GGA-PBEsol predicts that SC16 CuBr (remark: without LO-TO splitting) has a maximum zone-center phonon frequency (no LO-TO splitting) of 195 cm-1. Experimentally, CuBr (F-43m) has a highest zone-centre phonon of 138 cm⁻¹ (single crystal, 80 K, Raman).

GGA-PBEsol gives PVTe4 [Cmmm] (at 0.5 GPa) a total magnetic moment per atom of 0.17 μ_B/atom.

PBE+D3(BJ) predicts that cubic AlP has a V/N of 20.5 Å³/atom.

vdW-DF-C09 gives TaAs2 [I4/mmm] a calculated band gap of 0.00 eV.

GGA-PBE gives rutile TiO2 (+2.4% uniaxial strain along [001]) (remark: without LO-TO splitting) a maximum zone-center phonon frequency (no LO-TO splitting) of 766 cm-1. As measured, unstrained TiO2 (rutile, P42/mnm) has a highest zone-centre phonon of 826 cm⁻¹ (Raman-active B2g mode).

GGA-PBE gives AlFe3 [Fm-3m] an electronic DOS in a window of about ±0.2 eV centered on the Fermi energy of 0.891 states/eV per atom, an average electron speed at the Fermi level of 2.528 10⁵ m/s, a spin polarisation near the Fermi level of -50.64 % and a maximum local spin moment of 2.370 μ_B. In the lab, it shows an ordered moment of 1.46 μB (for Fe, Fe II site, average).

rev-vdW-DF2 predicts that CdPbAsCl [P3m1] (at 3 GPa) has a calculated band gap of 0.00 eV.

GGA-PBEsol gives Sn2Pb2Ag [Ccc2] a V/N of 26.6 Å³/atom.

MACE-MPA-0 (machine-learned potential) gives BiO2 [I41/amd] a heat of formation of -1.15 eV/atom.

PBE+SOC gives Ta4GeC3 [P-43m] (+1% uniaxial strain along [001]) an electronic DOS in a window of about ±0.2 eV centered on the Fermi energy of 0.382 states/eV per atom.

DFT-LDA predicts that TaFeO2Se2 [Cmmm] (remark: not the ground state) has a total magnetic moment per atom of 0.00 μ_B/atom.

GGA-PBE gives Sn2AuPd [P-3m1] (+0.75% uniaxial strain along [0001]) an electronic DOS in a window of about ±0.2 eV centered on the Fermi energy of 0.379 states/eV per atom, an average electron speed at the Fermi level of 8.891 10⁵ m/s, a ΔE vs. the undeformed cell of 0.460 meV atom⁻¹ and a stress along the uniaxial loading direction (positive for tension) of 0.704 GPa.

GGA-PBE gives GaIn2YO6 [R3] a V/N of 12.8 Å³/atom.

PBE+D3(BJ) predicts that Zr2Br3Cl5 [P1] (-2% biaxial strain in the (001) plane) has a calculated E_g^dir of 3.084 eV.

GGA-PBEsol gives B2AlP2As [P3m1] (-1.2% uniaxial strain along [0001]) a V/N of 14.9 Å³/atom.

PW91 gives willemite-II Si3N4 (remark: doubtful: it includes the strain energy of another functional's geometry) a heat of formation of -0.95 eV/atom. In the lab, Si3N4 (β, P63) shows a formation enthalpy of -827.8 kJ/mol, or -1.226 eV/atom.

PBE+D3(BJ) gives As [Im-3m] an electronic DOS in a window of about ±0.4 eV centered on the Fermi energy of 0.521 states/eV per atom and a relative energy vs. the Pm-3m polymorph of 304.7 meV atom⁻¹.

GGA-PBEsol gives VHf2CN2 [P3m1] (remark: doubtful: it includes the strain energy of another functional's geometry) a heat of formation of -1.36 eV/atom.

PW91 gives Pb4SSe3 [I4/mmm] (remark: doubtful: it includes the strain energy of another functional's geometry) an E − E(Pmm2 ordering) of 0.247 meV atom⁻¹.

GGA-PBEsol predicts that SnSi4Ge5 [Cm] (remark: doubtful: the gap is so narrow that the bands may be inverted) has a harmonic average of the effective mass of holes over crystal directions of 0.120 m_0.

PET-MAD-S 1.6 (machine-learned potential) predicts that GaIn2Sb2As [Cm] (remark: without LO-TO splitting) has a maximum zone-center phonon frequency (no LO-TO splitting) of 237 cm-1.

GGA-PBE gives CoPtNi2Si4 [Pm] (-2% biaxial strain in the (010) plane) a V/N of 12.7 Å³/atom.

PBE+rVV10L predicts that VCl2 [C2/m] (+2.25% biaxial strain in the (001) plane) has a maximum local spin moment of 2.494 μ_B.

PBE+U gives Cr3LaBa2O9 [C2] a calculated gap between occupied and unoccupied bands at the sampled k-points (may overestimate the band gap, reported as 0 below 0.1 eV) of 0.68 eV.